Calculated properties

At the WC level, LuBaTe2 (P4/mmm) (keeping the BaLaTe2 lattice) shows an average DOS within approximately ±0.2 eV of the Fermi level of 0.634 states/eV per atom and a ⟨vF⟩ of 5.165 10⁵ m/s.

At the r2SCAN level, NiFe5 (P4/mmm) (+1.5% strain applied along the [001] axis) (remark: not the ground state) shows a V/N of 12 Å³ per atom.

According to OFR2, fluorite-type CoSi2 ((001) in-plane biaxial strain of -1%) has a V/N of 12 Å³ per atom. Experiment gives unstrained CoSi2 (Fm-3m) a volume of 12.87 Å³/atom (diffraction).

At the r2SCAN level, Mn3FeB2 (Fmm2) ((001) plane strained biaxially by +2%, remaining dimensions unchanged) (remark: without LO-TO splitting) shows a highest Γ-point phonon frequency of 594 cm^-1.

According to r2SCAN, half-Heusler PdScSb (F-43m) ((001) in-plane biaxial strain of +0.5%) has a calculated band gap of 0.3 eV. As measured, unstrained PdScSb (F-43m) has a band gap of 0.23 eV.

According to r2SCAN, AlB2P3 (P3m1) (remark: without LO-TO splitting) has a highest Γ-point phonon frequency of 762 cm^-1.

According to PBEsol, CaVB4 (P6/mmm) has a resistivity ρ at 300 K of 20 micro-ohm cm.

At the HSE06 level, ordered Mg0.5Zn0.5Te (I-42d) ((110) in-plane biaxial strain of +1%) shows a V/N of 32 Å³ per atom.

According to r2SCAN, InGa3SbAs3 (Pm) has a length of lattice vector a of 6.858 Å, a b-axis lattice constant of 4.149 Å, a lattice parameter c of 7.196 Å, a calculated density of 5.437 g/cm3, a mean nearest-neighbour (NN) spacing of 2.496 Å and a conventional unit cell angle β of 90.04 °.

At the r²SCANh level, Cs2KBP2 (I4/mmm) shows a calculated lowest direct bandgap of 1.793 eV.

At the HSE03 level, K6Hg3O (C2/m) shows an average DOS within approximately ±0.2 eV of the Fermi level of 0.467 states/eV per atom.

At the PBEsol level, Sc3MoRu2 (P4/mmm) shows a C33 of 171.8 GPa, a C44 of 51.82 GPa, a ν (Hill average) of 0.356, a longitudinal wave speed cL in a polycrystal of 5.246 km s⁻¹, an isotropic aggregate VS of 2.480 km s⁻¹ and a Debye temperature ΘD from the average sound velocity of 326.1 K.

According to HSE06, MnLaSi (P4/nmm) has an average DOS within approximately ±0.2 eV of the Fermi level of 0.307 states/eV per atom, a spin polarization P close to the Fermi level of -75.11 % and a largest atomic spin magnetic moment of 4.365 μ_B. Experimentally, it has an ordered moment of 3.27 μB (powder, for Mn, 1.4 K, neutron diffraction).

According to WC, Ti5Zn (P-6m2) has an enthalpy of formation of 0.0 eV atom⁻¹.

At the GW (G0W0 from HSE06) level, B2NP (R3m) ((10-10) in-plane biaxial strain of +3%) shows a calculated lowest direct bandgap of 2.220 eV.

According to PBEsol, Na2Cs2SeTe (P4mm) has an ω_max(Γ) of the simulation cell of 197.7 cm^-1.